Calculated properties

crystal; space group; case; theory; volume per atom [Å³/atom]; experiment
BaGeH₃; C2/m, no. 12; -; HSE06; 18; -
K2TeO3; P-3; -; PBE; 21; volume = 20.11 Å³/atom (diffraction)
La₃CuO₆; C2/m, no. 12; non-spin-polarized; r2SCAN+U; 16; -
CoNi₃Al₂; P3̄m1, no. 164; -; r2SCAN; 11; -
rock-salt SrSe; Fm-3m; -; r2SCAN; 31; volume = 30.23 Å³/atom (diffraction)
NbGa₂; Cmmm, no. 65; -; r2SCAN; 16; -
AuPS₄; C2/c, no. 15; -; r2SCAN; 28; AuPS4 (P-1): volume = 26.50 Å³/atom (diffraction)
YFeCo; Imma; -; r2SCAN; 16; -
Rb₃FeCl₅; I422, no. 97; -; r2SCAN+U+rVV10; 30; -
Mn4Rh5Ge; R-3m; -; r2SCAN+rVV10; 14; -
Os6ZnB3; P-6m2; -; PBE; 12; -
CsGeF₅; P6₃/m, no. 176; -; PBE; 22; -
Nb₇N₁₂; P6̄, no. 174; -; r2SCAN; 10; -
BaGdFe₂O₅; Pmma, no. 51; -; r2SCAN+U; 13; volume = 13.10 Å³/atom (diffraction)
Sr₂LaNbO₆; Pc, no. 7; -; r2SCAN; 15; -
tetradymite-type Sb₂Te₂Se; -; -; r2SCAN+D4; 31; volume = 30.32 Å³/atom (302 K, diffraction)
SrHgSbH; P3m1, no. 156; -; r2SCANh; 24; -
LiPb₂NbO₅; Pmm2, no. 25; -; vdW-DF-cx; 15; -
MnCu₂Zn; Fm3̄m, no. 225; -; r2SCAN; 13; -
PbMg6O8; Cmmm; -; r2SCAN; 11; -
BaLaScO₄; Cmcm, no. 63; -; PBE; 16; -
LiCoP2O7; C2; -; r2SCAN+U; 10; -
U₅Ga₃N; P6₃/mcm, no. 193; -; r2SCAN; 21; -
spinel Co₂MnO₄; -; -; r2SCAN; 10; -